First-principles data

According to PBE+D3(BJ), ZnSiN2 (zinc silicon nitride) (No. 160) (-0.8% isotropic strain within the (0001) plane) has an atomic volume of 10 Å³ per atom.
At the PBEsol0 level, příbramite (CuSbSe2) (Pnma) (-2.4% biaxial strain in the (010) plane) shows a calculated direct gap E_g,dir of 1.903 eV.
At the DFT (LDA) level, 2H-YCuO2 (No. 194) (under an applied pressure of 12 GPa) (remark: doubtful) shows a harmonic average of the effective mass of holes over crystal directions of 1.613 m_0.
According to DFT-PBEsol, an atomically thin sheet of HfTiSe2Te2 (under an in-plane biaxial strain of +2%) (remark: doubtful) has a DOS within ~0.2 eV of E_F of 0.297 states/eV per atom.
At the DFT (LDA) level, ScInAl2O6 (No. 164) shows a harmonic average of the effective mass of holes over crystal directions of 1.573 m_0.
According to DFT-PBEsol, Mg2SnGeN4 (No. 7) (uniaxial [001] strain of +1%) has a calculated energy band gap of 1.8 eV.
At the DFT-PBE level, Hf2TaTiO8 (No. 115) (remark: doubtful) shows a DOS within ~0.4 eV of E_F of 0.303 states/eV per atom and a spin polarization P close to the Fermi level of 52.36 %.
According to DFT-PBEsol, CuPb4P3 (No. 187) (under an applied pressure of 1 GPa) has an atomic volume of 25 Å³ per atom.
According to PET-OMAD-S (machine-learned potential), Zn6AlSb (No. 166) has a C11 of 82.41 GPa, a C12 of 82.42 GPa, a C13 of 53.20 GPa, a C33 of 73.79 GPa and a C44 of 0.30 GPa.
At the DFT (LDA) level, Fe3SSe2 (P-6m2) (remark: doubtful: it includes the strain energy of another functional's geometry) shows a formation enthalpy of -0.1 eV per atom.
According to DFT-PBEsol, an atomically thin sheet of GeSb2Te4 (GST-124) has a lattice parameter a of 4.192 Å, a mean nearest-neighbour distance of 2.951 Å, a separation of the outermost nuclei along the surface normal of 10.93 Å, a shortest Ge–neighbor distance in the first coordination shell of 2.798 Å and a maximum first-shell bond length around germanium of 2.798 Å.
At the PET-OMAD-S (machine-learned potential) level, WGeSi (No. 26) shows an atomic volume of 15 Å³ per atom.
At the DFT-PBEsol level, MgH2 (Imma) (started as C2/m) shows an atomic volume of 17 Å³ per atom. Measurements on MgH2 (P42/mnm) find a volume of 10.27 Å³/atom (diffraction).
According to optB86b-vdW, Zr3SiO8 (No. 10) (same cell size and shape as Sn3SiO8) has a calculated direct gap E_g,dir of 2.830 eV.
At the HSE03 level, InBN2 (No. 160) shows a calculated direct gap E_g,dir of 1.689 eV.
At the PET-OMat-S (machine-learned potential) level, Al5InP4As2 (No. 8) shows an atomic volume of 23 Å³ per atom.
At the DFT-PBEsol level, WC-type niobium mononitride (No. 187) shows a (ρλ)_c of 78.79 10⁻¹⁶ Ω m².
According to DFT-r2SCAN, Cr2Fe3O8 (No. 64) has a largest local spin magnetic moment μ_spin of 3.990 μ_B.
According to DFT-PBEsol, NbSiP (P4/nmm) (remark: without LO-TO splitting) has a highest phonon wavenumber at q = 0 (without LO–TO splitting) of 474 1/cm.
At the PBE0@PBE level, an atomically thin sheet of Al4TeSe2S (+4% in-plane uniaxial strain perpendicular to the shortest lattice vector) shows a calculated energy band gap of 2.7 eV.
At the PET-OMAD-S (machine-learned potential) level, MoPAs (No. 36) (uniaxial [100] strain of +2.4%) shows an E(ε) − E(0) of 4.665 meV/atom and a uniaxial stress (tension positive) of 4.135 GPa.
According to DFT-PBEsol, In3Pb (No. 65) (remark: without LO-TO splitting) has a highest phonon wavenumber at q = 0 (without LO–TO splitting) of 107 1/cm.
According to rev-vdW-DF2, Pd2Si (dipalladium silicide) (No. 194) has an atomic volume of 14 Å³ per atom. Experimentally, Pd2Si (P-62m) has a volume of 13.94 Å³/atom (diffraction).
According to SevenNet-l3i5 (machine-learned potential), ScHf4N5 (I4/m) (-2% uniaxial strain along [110]) has an atomic volume of 12 Å³ per atom.